DFT results

Y3GeSe2 [Immm] | r2SCAN meta-GGA | electron-phonon resistivity at 300 K 20 μΩ cm
Ti6Os5Cd [P4/mmm, no. 123] | r2SCAN meta-GGA | electron-phonon resistivity at 300 K 28 μΩ cm
CoNiBe2 [Fm-3m, no. 225] | DFT (PBEsol) | electron-phonon resistivity at 300 K 4 μΩ cm
Ti2InC MAX phase | DFT (PBEsol) | electron-phonon resistivity at 300 K 11 μΩ cm; vs experimental value: resistivity 20 μΩ cm (polycrystal, 295 K)
Ti2ReOs [Fm-3m, no. 225] | r2SCAN meta-GGA | electron-phonon resistivity at 300 K 8 μΩ cm
Hf8C3N2 [C2/m] | r2SCAN meta-GGA | electron-phonon resistivity at 300 K 41 μΩ cm
fcc scandium dihydride | r2SCAN meta-GGA | electron-phonon resistivity at 300 K 15 μΩ cm
CaMgAg4 [F-43m, no. 216] | r2SCAN meta-GGA | electron-phonon resistivity at 300 K 12 μΩ cm
LiZnGe [P-6m2] | r2SCAN meta-GGA | electron-phonon resistivity at 300 K 18 μΩ cm
CsCl-type MgRh [Pm-3m] | r2SCAN meta-GGA | electron-phonon resistivity at 300 K 4 μΩ cm
TaVSi [Pnma] | r2SCAN meta-GGA | electron-phonon resistivity at 300 K 25 μΩ cm
Sc3HfAs4 [Pm-3m, no. 221] | r2SCAN meta-GGA | electron-phonon resistivity at 300 K 19 μΩ cm
VMo2 [P-3m1] | DFT (PBEsol) | electron-phonon resistivity at 300 K 5 μΩ cm
MgTi5N6 [C2/m, no. 12] | r2SCAN meta-GGA | electron-phonon resistivity at 300 K 26 μΩ cm
In3SnO6 [R3, no. 146] | r2SCAN meta-GGA | electron-phonon resistivity at 300 K 52 μΩ cm
HoAlB4 [Cmmm, no. 65] | r2SCAN meta-GGA | electron-phonon resistivity at 300 K 11 μΩ cm
Dy2MgGe2 [P4/mbm, no. 127] | r2SCAN meta-GGA | electron-phonon resistivity at 300 K 36 μΩ cm
Ti2Be2C3 [P63/mmc] | r2SCAN meta-GGA | electron-phonon resistivity at 300 K 30 μΩ cm
LuAg4 [I4/m, no. 87] | r2SCAN meta-GGA | electron-phonon resistivity at 300 K 9 μΩ cm
Sc3ZnAl7Ge [Cmcm, no. 63] | r2SCAN meta-GGA | electron-phonon resistivity at 300 K 17 μΩ cm
Na4Ca2N [P-3m1, no. 164] | r2SCAN meta-GGA | electron-phonon resistivity at 300 K 5 μΩ cm
PdGa2 [Fm-3m] | r2SCAN meta-GGA | electron-phonon resistivity at 300 K 13 μΩ cm
Sc3Hf4N8 [C2/m] | r2SCAN meta-GGA | electron-phonon resistivity at 300 K 22 μΩ cm
NiBe4Zn [F-43m, no. 216] | r2SCAN meta-GGA | electron-phonon resistivity at 300 K 10 μΩ cm